Calculated properties

| Compound | Space group | System | lab value | Method | Average volume per atom [Å^3/atom] |
|---|---|---|---|---|---|
| Nb₃SnS₈ | P4̄m2, tetragonal | - | - | PET-OMat-S (machine-learned potential) | 20.1 |
| RuRhAl | P3m1, trigonal | - | - | MACE-MPA-0 (machine-learned potential) | 14.1 |
| Zr₂W₃N₅ | R3̄m, rhombohedral | under 20 GPa | - | PBEsol | 10.1 |
| HgGa₂S₄ (mercury thiogallate) | Ama2, orthorhombic | - | HgGa2S4 (I-4): volume = 22.21 Å³/atom (diffraction) | PBEsol | 22.4 |
| Ga₆P₅As | Cm, monoclinic | - | - | PBEsol | 20.5 |
| Pt₃NiGeSi₃ | Pm, monoclinic | - | - | MACE-MPA-0 (machine-learned potential) | 14.9 |
| TaWAs2 | Pmm2 | - | - | PET-OMAD-S (machine-learned potential) | 16.4 |
| TiNbO₄ | P4̄m2, tetragonal | under 1.5 GPa | - | MACE-MPA-0 (machine-learned potential) | 10.6 |
| B1 thallium(I) chloride | - | - | TlCl (Pm-3m): volume = 29.68 Å³/atom (diffraction) | PBEsol | 31.5 |
| CuScW₂O₈ | P2, monoclinic | - | - | PBE | 11.7 |
| SnFeGe | Ima2, orthorhombic | ferromagnetic configuration | - | PBE | 16.8 |
| ScInGa2O6 | P3m1 | at 2 GPa | - | PBEsol | 11.4 |